Computed values

- AlO3Sb in R3m: MACE-MPA-0 (machine-learned potential) mean atomic volume 12.1 Å3/atom
- Cl4Rb2Zn in I4/mmm: HSE06 hybrid DFT mean atomic volume 29.1 Å3/atom [measured: Cl4Rb2Zn (Pnma): volume 30.66 Å³/atom (diffraction)]
- AlBNP in Pmm2, uniaxial [001] strain of +1.2%: DFT-LDA mean atomic volume 10.9 Å3/atom
- TaAl4 in R-3m: DFT (PBEsol) mean atomic volume 16.6 Å3/atom
- Ga3AlPAs3 in P3m1: r²SCAN+D4 mean atomic volume 21.9 Å3/atom
- Cu4MgSc in F-43m, uniaxial [111] strain of +2%: SevenNet-l3i5 (machine-learned potential) mean atomic volume 14.8 Å3/atom
- ordered In0.75Ga0.25N in R-3m: r2SCAN meta-GGA mean atomic volume 11.8 Å3/atom
- Mg2OTe3 in P21: DFT-LDA mean atomic volume 24.9 Å3/atom
- Ni2PdTi6W3 in Immm: SevenNet-l3i5 (machine-learned potential) mean atomic volume 15.2 Å3/atom
- B2 MnNi in Pm-3m, uniaxial [111] strain of +1.5%: r²SCAN-L mean atomic volume 12.5 Å3/atom [measured: unstrained MnNi (Pm-3m): volume 13.23 Å³/atom (diffraction)]
- C3Nb2TaW3 in P3m1: DFT (PBEsol) mean atomic volume 13.0 Å3/atom
- AgFPbTe in P4/nmm, at a pressure of 6 GPa: r2SCAN meta-GGA mean atomic volume 20.7 Å3/atom
- TiVCo2P2 in P-4m2: MS0 mean atomic volume 13.0 Å3/atom
- HfV4W in F-43m: PET-OMat-S (machine-learned potential) mean atomic volume 15.2 Å3/atom
- alpha-O7V2Zn2: MS-PBEl (remark: doubtful: the cell may not be fully relaxed) mean atomic volume 13.9 Å3/atom [measured: O7V2Zn2 (C2/m): volume 12.71 Å³/atom (diffraction)]
- ordered Cd0.75Hg0.25Te in R3m, at a pressure of 2 GPa: PET-MAD-S 1.6 (machine-learned potential) mean atomic volume 33.7 Å3/atom
- Cs2PtSSe in Imm2: HSE06 hybrid DFT mean atomic volume 31.0 Å3/atom
- WZr3 in Pm-3n: EAM (force field) mean atomic volume 21.4 Å3/atom
- NiO in P42/mmc: rev-vdW-DF2 mean atomic volume 9.8 Å3/atom [measured: NiO (Fm-3m): volume 9.08 Å³/atom (diffraction)]
- AgGaY2 in P4/mmm: r2SCAN meta-GGA mean atomic volume 23.3 Å3/atom
- Au2InPd3 in P-6m2: SevenNet-l3i5 (machine-learned potential) mean atomic volume 17.7 Å3/atom
- AsGaS4 in I-4, at a pressure of 4.5 GPa: DFT (PBEsol) mean atomic volume 19.9 Å3/atom
- In3SeS in P2/m: HISS mean atomic volume 25.9 Å3/atom
- Au2Nb in P6/mmm, at a pressure of 8 GPa: PET-OMAD-S (machine-learned potential) mean atomic volume 16.2 Å3/atom [measured: Au2Nb (P6/mmm) at ambient pressure: volume 16.69 Å³/atom (diffraction)]
- wurtzite CdTe in P63mc, uniaxial [0001] strain of -1%: bond-order (force field) mean atomic volume 33.9 Å3/atom [measured: unstrained CdTe (F-43m): volume 34.01 Å³/atom (diffraction)]
- RhSiTi in Pnma: mBEEF mean atomic volume 14.1 Å3/atom
- orthorhombic CdP2, uniaxial [010] strain of -0.5%: PBEsol+D3 mean atomic volume 22.1 Å3/atom [measured: unstrained CdP2 (Pna21): volume 23.07 Å³/atom (diffraction)]
- Li2NaO3 in R32: HSE06 hybrid DFT mean atomic volume 10.3 Å3/atom
- ZnCdAl2Cl8 in P1: HSE06+D3(BJ) mean atomic volume 25.9 Å3/atom
- Al4S4SeTe in Imm2: DFT (PBEsol) mean atomic volume 24.4 Å3/atom
- CdHg2Te4Zn in P-4m2: DFT-LDA mean atomic volume 31.6 Å3/atom
- Al3N2P in I-4m2: HISS mean atomic volume 13.0 Å3/atom